DFT results

Q: What does HSE06+D3 give for GeH$_2$ClI (Pna2$_1$)?
A: The lattice constant a is 9.178 Å, the lattice constant b is 4.620 Å, the lattice constant c is 24.93 Å, the density is 2.978 g/cm³, the mean distance to the nearest neighbour is 1.844 Å and the shortest distance from I to its first shell of neighbours is 2.519 Å.

Task: estimate the rVV10 result for VSnPtSe$_6$ (Cm) (non-spin-polarized).
Answer: lattice constant a 20.25 Å, lattice constant b 3.739 Å, lattice constant c 5.614 Å, density 6.558 g/cm³ and mean distance to the nearest neighbour 2.542 Å

Q: What does r2SCAN+D3(BJ) give for C$_{26}$H$_{10}$N$_4$ (P$\bar{1}$) (pressure: 8 GPa)?
A: The lattice constant a is 3.365 Å, the lattice constant b is 8.660 Å, the lattice constant c is 11.30 Å, the density is 1.912 g/cm³, the mean distance to the nearest neighbour is 1.185 Å and the shortest distance from C to its first shell of neighbours is 1.075 Å.

Task: estimate the r2SCAN result for Zr$_2$NiSbP (P6$_3$/mmc) (+1.2% (0001) biaxial strain).
Answer: lattice constant a 3.887 Å, lattice constant c 14.19 Å, density 7.045 g/cm³, mean distance to the nearest neighbour 2.605 Å, shortest distance from Sb to its first shell of neighbours 2.905 Å and longest distance from Sb to its first shell of neighbours 2.905 Å

Task: estimate the PBEsol result for Y4Co3Zn (Pmm2) (-1% biaxial strain in the (010) plane).
Answer: lattice constant a 3.924 Å, lattice constant b 4.022 Å, lattice constant c 10.15 Å, density 6.194 g/cm³, mean distance to the nearest neighbour 2.594 Å and shortest distance from Y to its first shell of neighbours 2.742 Å

Q: What does HSE06+D3 give for C6Cl6 (P21/c) (+1% biaxial strain in the (100) plane)?
A: The lattice constant a is 8.156 Å, the lattice constant b is 3.981 Å, the lattice constant c is 16.88 Å, the density is 1.938 g/cm³, the mean distance to the nearest neighbour is 1.547 Å and the shortest distance from C to its first shell of neighbours is 1.397 Å.

Q: What does HSE06+D3 give for C$_2$H$_{12}$F$_6$N$_6$Ti (C2/m)?
A: The lattice constant a is 12.82 Å, the lattice constant b is 7.346 Å, the lattice constant c is 6.047 Å, the density is 1.811 g/cm³, the mean distance to the nearest neighbour is 1.253 Å and the β of the conventional cell is 114.7 °.

Task: estimate the HSE06 result for BaCa$_3$O$_4$ (Cmmm) (pressure: 6 GPa).
Answer: lattice constant a 6.993 Å, lattice constant b 9.848 Å, lattice constant c 3.463 Å, density 4.479 g/cm³, mean distance to the nearest neighbour 2.410 Å and shortest distance from O to its first shell of neighbours 2.354 Å

Q: What does r2SCAN give for La$_3$BiSe$_2$ (P$\bar{3}$m1) (pressure: 1 GPa)?
A: The lattice constant a is 4.435 Å, the lattice constant c is 10.78 Å, the density is 7.084 g/cm³, the mean distance to the nearest neighbour is 3.102 Å, the shortest distance from Bi to its first shell of neighbours is 3.240 Å and the longest distance from Bi to its first shell of neighbours is 3.240 Å.

Task: estimate the PBEsol result for FePt$_3$ (I4/mmm) (-0.75% (001) biaxial strain).
Answer: lattice constant a 3.827 Å, lattice constant c 7.773 Å, density 18.70 g/cm³, mean distance to the nearest neighbour 2.706 Å, shortest distance from Pt to its first shell of neighbours 2.706 Å and longest distance from Pt to its first shell of neighbours 2.727 Å
In experiments on unstrained FePt3 (isoferroplatinum, Pm-3m), the density is 18.41 g/cm³ (calculated from X-ray cell).

Q: What does PBEsol give for MnNi$_{10}$ (C2/m) (uniaxially strained by +1.2% along [010])?
A: The lattice constant a is 12.50 Å, the lattice constant b is 3.521 Å, the lattice constant c is 5.477 Å, the density is 9.166 g/cm³, the mean distance to the nearest neighbour is 2.436 Å and the shortest distance from Mn to its first shell of neighbours is 2.451 Å.

Task: estimate the r2SCAN result for NiAg$_4$Al$_5$ (P3m1) (-2% (0001) biaxial strain).
Answer: lattice constant a 2.823 Å, lattice constant c 22.17 Å, density 6.785 g/cm³, mean distance to the nearest neighbour 2.684 Å, shortest distance from Al to its first shell of neighbours 2.442 Å and longest distance from Al to its first shell of neighbours 2.827 Å

Q: What does r2SCAN give for Y$_2$Ru$_3$Cu (R$\bar{3}$m) (+1.2% (0001) biaxial strain)?
A: The lattice constant a is 5.313 Å, the lattice constant c is 12.92 Å, the density is 8.587 g/cm³, the mean distance to the nearest neighbour is 2.794 Å, the shortest distance from Y to its first shell of neighbours is 3.094 Å and the longest distance from Y to its first shell of neighbours is 3.271 Å.

Task: estimate the PBEsol result for U2O2Cl5 (Cmmm).
Answer: lattice constant a 8.301 Å, lattice constant b 13.67 Å, lattice constant c 4.095 Å, density 4.898 g/cm³ and mean distance to the nearest neighbour 2.416 Å
Experiment gives it a = 8.431, b = 13.663, c = 4.106 Å (X-ray diffraction, on the paper's own axes).

Q: What does r2SCAN give for Ta$_2$Nb$_2$C$_5$ (Cm) (-1.2% (001) biaxial strain)?
A: The lattice constant a is 9.864 Å, the lattice constant b is 4.329 Å, the lattice constant c is 7.056 Å, the density is 9.394 g/cm³, the mean distance to the nearest neighbour is 2.151 Å and the shortest distance from C to its first shell of neighbours is 2.140 Å.

Q: What does HSE06 give for AgAlS2 (P3m1) (-0.5% uniaxial strain along [11-20])?
A: The lattice constant a is 3.517 Å, the lattice constant c is 6.859 Å, the density is 4.511 g/cm³, the mean distance to the nearest neighbour is 2.408 Å, the shortest distance from S to its first shell of neighbours is 2.372 Å and the longest distance from S to its first shell of neighbours is 2.720 Å.
When unstrained AgAlS2 (chalcopyrite, I-42d) is measured, the density is 3.94 g/cm³. When unstrained AgAlS2 (P3m1) is measured, a = 3.5, c = 6.84 Å (diffraction).